{"compound": "Ru₃Ta₂La", "space_group": "P4/mmm", "method": "PET-OMAD-S (machine-learned potential)", "VRH shear modulus G [GPa]": 60.03, "modulus of elasticity (Hill average) [GPa]": 161.1, "C11 [GPa]": 316.5, "C12 [GPa]": 114.3, "C13 [GPa]": 93.71, "C33 [GPa]": 292.8}
{"compound": "Mg₄RbP₂Sb", "space_group": "P4/mmm", "method": "GGA-PBEsol", "lowest zone-center optical phonon frequency (negative if imaginary) [cm⁻¹]": 25.90}
{"compound": "Pb₃Ge₅", "space_group": "Pmm2", "system": "keeping the Sn₃Ge₅ lattice", "method": "GGA-PBEsol", "density of states within about 0.2 eV of the Fermi energy [states/eV per atom]": 0.152}
{"compound": "half-Heusler SnPtZr", "system": "uniaxial strain ∥ [001]: +3%, transverse dimensions constant", "method": "r²SCAN", "computed energy gap [eV]": 1.03}
{"compound": "Rh₃Ti", "space_group": "Pm-3m", "system": "uniaxial strain ∥ [001]: +3%, transverse dimensions constant", "method": "GGA-PBEsol", "remark": "without LO-TO splitting", "ω_max(Γ) [cm⁻¹]": 208}
{"compound": "zincblende BeO", "experiment": "BeO (P63mc): band gap 10.6 eV", "method": "r2SCAN0", "computed Eg^dir [eV]": 10.81}
{"compound": "CdPt₂CaSr", "space_group": "Imm2", "method": "HSE", "V/N [Å3/atom]": 23.9}
{"compound": "ordered GaP₀.₁₂₅As₀.₆₂₅Sb₀.₂₅", "space_group": "R3m", "system": "keeping the Al₈PAs₅Sb₂ lattice", "method": "r²SCAN", "nearest-neighbor distance averaged over all atoms [Å]": 2.467, "average distance from the Ga site to its 4 nearest neighbors [Å]": 2.504}
{"compound": "PtZn₂O₄", "space_group": "Cmmm", "method": "r²SCAN", "unit cell dimension a [Å]": 5.995, "cell length b [Å]": 8.663, "c-axis lattice parameter [Å]": 3.064, "calculated density [g/cc]": 8.134, "nearest-neighbor distance averaged over all atoms [Å]": 2.055, "mean interatomic distance between zinc and its 6 nearest neighbouring atoms [Å]": 2.157}
{"compound": "Ga₃P₂As", "space_group": "P3m1", "system": "keeping the Al₃P₂As lattice", "method": "HSE12", "computed Eg^dir [eV]": 2.415}
{"compound": "W₃ZrS₇Se", "space_group": "P3m1", "method": "r2SCAN+rVV10", "ΔHf [eV atom⁻¹]": -0.86}
{"compound": "Mg₂BaCs₂S₄", "space_group": "C2/m", "method": "r2SCAN+D3(BJ)-ATM", "lowest zone-center optical phonon frequency (negative if imaginary) [cm⁻¹]": 39.91, "one-third of the trace of the high-frequency dielectric tensor": 3.668, "n_avg (long-wavelength limit, mean over directions)": 1.915}
{"compound": "SiGe₂", "space_group": "P-3m1", "method": "HSE", "computed energy gap [eV]": 1.04}
{"compound": "AlGaB₃N₅", "space_group": "R3m", "system": "pressurized to 10 GPa", "method": "r²SCAN", "V/N [Å3/atom]": 7.6}
{"compound": "Nb3Au", "space_group": "Pm-3n", "system": "+1.5% biaxial strain in the (111) plane", "experiment": "unstrained Nb3Au (Pm-3n): volume 17.73 Å³/atom (diffraction)", "method": "OFR2", "V/N [Å3/atom]": 17.6}
{"compound": "YAu2Si2", "space_group": "I4/mmm", "system": "on the lattice of YFe2Si2", "method": "r²SCAN", "nearest-neighbor distance averaged over all atoms [Å]": 2.384, "average distance from the Au site to its 4 nearest neighbors [Å]": 2.372}